Formula, Symmetry, Case, Theory, Remark, Result, observed
WTaSe4, "P-6m2, #187", "Nb_W defect, 1-in-4 replacement", PBE+D3(BJ), doubtful, density of states within about 0.4 eV of the Fermi level 0.498 states/eV per atom, -
Co2Sr2O5, "P4/mmm, #123", "V_O⁰ defect (next to 2 Co), supercell of 36 atoms", SCAN, -, density of states within about 0.4 eV of the Fermi level 0.305 states/eV per atom; spin polarisation near the Fermi level -71.94 %; net spin moment of the cell 21.37 μB; largest spin moment on one atom 2.637 μB, -
Sn2S3Te, "Pmc21, #26", -, PBE+D3(BJ), -, density of states within about 0.4 eV of the Fermi level 0.183 states/eV per atom, -
WFe, "Pm-3m, #221", -, SCAN, -, density of states within about 0.4 eV of the Fermi level 0.673 states/eV per atom; spin polarisation near the Fermi level 37.36 %; largest spin moment on one atom 2.106 μB, -
VZrN2, "P-3m1, #164", "C_i⁰ defect, (0001) biaxial strain ε = -4.5% (indexed on the ordered crystal's axes), 36 atoms per cell", DFT (PBEsol), -, density of states within about 0.4 eV of the Fermi level 0.483 states/eV per atom, -
AuCu3-type Pd3Mg, -, "Ce_Mg defect, doped with 25% cerium", DFT (PBE), "doubtful: the average over energy may be far from the value at the Fermi level itself, and can even change the other way", density of states within about 0.4 eV of the Fermi level 0.774 states/eV per atom, -
Ta5NbFe7, R3m, -, DFT (PBEsol), -, density of states within about 0.4 eV of the Fermi level 1.086 states/eV per atom; spin polarisation near the Fermi level -8.46 %; largest spin moment on one atom 1.310 μB; energy of mixing from Ta6Fe7 and Nb6Fe7 in the R-3m structure 0.302 meV/atom, -
Ag3Cu3In2, Pmm2, "Cd substituting for In (site 2 of 2), 25% Cd", WC, -, density of states within about 0.4 eV of the Fermi level 0.296 states/eV per atom, -
IrRu, "P4/mmm, #123", -, DFT (PBE), -, density of states within about 0.4 eV of the Fermi level 0.907 states/eV per atom, -
gamma-MoC, "P-6m2, #187", "V_Mo⁰ defect, supercell of 36 atoms", SCAN, -, density of states within about 0.4 eV of the Fermi level 0.283 states/eV per atom, -
Ru2BaP2, "I4/mmm, #139", "V_Ru⁰ defect, supercell of 25 atoms", DFT (PBE), -, density of states within about 0.4 eV of the Fermi level 0.425 states/eV per atom, -
TaSi3C4, "Cm, #8", "V_Si⁰ defect (site 3 of 3), supercell of 24 atoms", DFT (PBEsol), doubtful: a label or description may not fit the structure that was computed, density of states within about 0.4 eV of the Fermi level 0.264 states/eV per atom, -
CoNi3Al4, R-3m, "Cu substituting for Co, 1 in 4", DFT-LDA, -, density of states within about 0.4 eV of the Fermi level 0.466 states/eV per atom, -
SnAgLiSb2, "P-4m2, #115", -, WC, -, density of states within about 0.4 eV of the Fermi level 0.198 states/eV per atom, -
Sn2AuCu5, "Amm2, #38", -, r²SCAN+SOC, -, density of states within about 0.4 eV of the Fermi level 0.258 states/eV per atom, -
half-Heusler MnPtSn, F-43m, -, PW91, -, density of states within about 0.4 eV of the Fermi level 0.557 states/eV per atom; spin polarisation near the Fermi level -15.25 %; largest spin moment on one atom 4.108 μB, "ordered moment = 3.52 μB (cubic half-Heusler, for Mn, 2 K, powder neutron diffraction)"
FeSi-type ZrSb, -, -, DFT (PBEsol), -, density of states within about 0.4 eV of the Fermi level 0.459 states/eV per atom, -
B2 FeCo, "Pm-3m, #221", -, DFT (PBEsol), -, density of states within about 0.4 eV of the Fermi level 0.715 states/eV per atom; spin polarisation near the Fermi level -55.00 %; largest spin moment on one atom 2.737 μB, "ordered moment = 2.9 μB (for Fe, ordered alloy, neutron diffraction and magnetometer)"
PtAs2, P-3m1, -, r²SCAN+rVV10, -, density of states within about 0.4 eV of the Fermi level 0.403 states/eV per atom, -
Ge3Sn, P-4m2, -, DFT (PBE), -, density of states within about 0.4 eV of the Fermi level 0.075 states/eV per atom, -
L10 NiPt, P4/mmm, -, r²SCAN+rVV10, "doubtful: the average over energy may be far from the value at the Fermi level itself, and can even change the other way", density of states within about 0.4 eV of the Fermi level 1.018 states/eV per atom, -
NbW3Se2S6, Pm, -, DFT (r2SCAN), -, density of states within about 0.4 eV of the Fermi level 0.342 states/eV per atom, -
RhAsI, -, sheet, DFT-LDA, doubtful, density of states within about 0.4 eV of the Fermi level 0.589 states/eV per atom, -
FeMn2SSe2, "P3m1, #156", "Mn_S⁰ defect, supercell of 24 atoms", WC, -, density of states within about 0.4 eV of the Fermi level 0.739 states/eV per atom; spin polarisation near the Fermi level -18.77 %; net spin moment of the cell 43.41 μB; largest spin moment on one atom 4.112 μB, -